Simulation summary

| Formula | Symmetry | Case | observed | Functional | Remark | Result |
|---|---|---|---|---|---|---|
| HfNbC2 | P4/mmm | - | - | r2SCAN meta-GGA | - | room-temperature resistivity 23 micro-ohm cm |
| half-Heusler LiZnAs | F-43m | -1% biaxial strain in the (001) plane | - | TPSS | - | cell volume per atom 17 Å3/atom |
| K4ZnAs2 | R-3m | - | - | HSEsol | - | calculated band gap 1.4 eV |
| 2H-YCuO2 | - | - | - | PET-OMAD-S (machine-learned potential) | - | cell volume per atom 15 Å3/atom |
| K8Te3Se | Pm-3m | - | - | DFT (PBEsol) | - | mass density 2.531 g/cc; average nearest-neighbor distance ⟨dNN⟩ 3.400 angstrom; lattice parameter a 7.980 angstrom; average bond length from Te to its 8 closest atoms 3.484 angstrom; average bond length from Se to its 8 closest atoms 3.372 angstrom |
| cubic perovskite CsCdBr3 | Pm-3m | - | volume 30.28 Å³/atom (diffraction) | SCAN | - | cell volume per atom 34 Å3/atom |
| Ta3VC2 | P3m1 | - | - | DFT-LDA | - | calculated band gap 0.0 eV |
| Ti3Al | P6_3/mmc | - | volume 16.72 Å³/atom (300 K, diffraction) | DFT (PBEsol) | - | cell volume per atom 16 Å3/atom |
| löllingite (FeAs2) | - | - | volume 15.24 Å³/atom (diffraction) | DFT (PBEsol) | - | cell volume per atom 15 Å3/atom |
| CaMg3S4 | Pm-3m | - | - | DFT (PBEsol) | - | calculated band gap 2.4 eV |
| rock-salt RbBr | - | - | volume 40.65 Å³/atom (diffraction) | PET-OMAD-S (machine-learned potential) | - | cell volume per atom 40 Å3/atom |
| chalcopyrite CuTlTe2 | - | - | - | PET-OMAD-S (machine-learned potential) | - | second-order elastic constant C44 21.43 GPa; VRH Poisson's ratio 0.345; longitudinal sound velocity vl (polycrystalline) 3.046 km/s; transverse wave speed cT in a polycrystalline solid 1.482 km/s; elastic Debye temperature θD 158.2 K |
| RuP2 | Immm | - | - | vdW-DF | - | density of states within about 0.4 eV of the Fermi energy 0.318 states/eV per atom |
| AlNbC2 | P-6m2 | - | - | DFT (PBEsol) | - | second-order elastic constant C33 490.7 GPa; second-order elastic constant C44 84.84 GPa; ħω_p (directional average) 2.047 eV; free-carrier plasma energy in the ab plane 1.985 eV; unscreened plasma frequency along c 2.167 eV; bulk resistivity × MFP, directional mean 48.24 10⁻¹⁶ Ω m² |
| Zn2STe | P-4m2 | +1.2% biaxial strain in the (001) plane | - | optB86b-vdW | - | calculated minimum vertical band gap 0.951 eV |
| c-BN | - | - | volume 5.91 Å³/atom (diffraction) | WC | - | cell volume per atom 6 Å3/atom |
| ScAuGe | P6_3mc | -4.5% biaxial strain in the (0001) plane, other dimensions held | - | AM05 | - | calculated band gap 0.0 eV |
| CdTe | P6_3/mmc | - | - | AM05 | - | density of states within about 0.2 eV of the Fermi energy 0.253 states/eV per atom; Fermi-surface average of vF 4.605 10⁵ m/s; ΔE relative to the ZB phase 186.7 meV/atom |
| GaN | - | - | volume 11.52 Å³/atom (diffraction) | DFT (PBE) | - | cell volume per atom 12 Å3/atom |
| GaAlN2 | R3m | at 1.5 GPa | - | PBEsol+SOC | - | orientationally averaged effective hole mass (harmonic average) 0.509 m_e |
| cubic AlP | - | - | band gap 2.45 eV (300 K, indirect) | SCAN | - | calculated band gap 1.9 eV |
| CaBGeH | P3m1 | - | - | PET-OMAD-S (machine-learned potential) | - | cell volume per atom 13 Å3/atom |
| wurtzite ZnO | P63mc | -2.25% biaxial strain in the (0001) plane, other dimensions held | unstrained ZnO (P63mc): electron mass 0.24 mₑ | DFT-LDA | - | conduction-band effective mass 0.16 m_e |
| CdCNi3 | Pm-3m | on the lattice of MgCNi3 | - | AM05 | - | density of states within about 0.2 eV of the Fermi energy 0.799 states/eV per atom; maximum atom-resolved spin moment 0.000 μB |
| GaIn2As2Sb | I-4m2 | - | - | DFT (PBEsol) | - | lowest q = 0 optical phonon frequency ν_opt (minus sign if imaginary) 33.04 cm-1 |
| MgSiO3 | R-3c | - | MgSiO3 (Pbca): volume 10.39 Å³/atom (diffraction) | DFT-LDA | - | cell volume per atom 10 Å3/atom |
| TaWVRu | F-43m | - | - | r2SCAN meta-GGA | - | room-temperature resistivity 15 micro-ohm cm |
| WC-type MoC | - | at 10 GPa | - | r2SCAN meta-GGA | - | density of states within about 0.2 eV of the Fermi energy 0.190 states/eV per atom; Fermi-surface average of vF 6.006 10⁵ m/s; ħω_p (directional average) 4.285 eV; free-carrier plasma energy in the ab plane 4.462 eV; unscreened plasma frequency along c 3.905 eV; bulk resistivity × MFP, directional mean 16.83 10⁻¹⁶ Ω m² |
| rock-salt NaF | Fm-3m | +0.5% biaxial strain in the (001) plane | - | DFT (PBEsol) | - | strain energy per atom 0.185 meV/atom; mean biaxial stress (tension positive) 0.550 GPa |
| TaMoCN | P3m1 | - | - | BLYP | doubtful | Fermi-surface average of vF 3.182 10⁵ m/s |
| L12 Ag3Au | Pm-3m | on the lattice of Ag3In | - | RPBE | doubtful | density of states within about 0.2 eV of the Fermi energy 0.319 states/eV per atom |
| AuAg2In | P3m1 | - | - | DFT (PBEsol) | - | cell volume per atom 18 Å3/atom |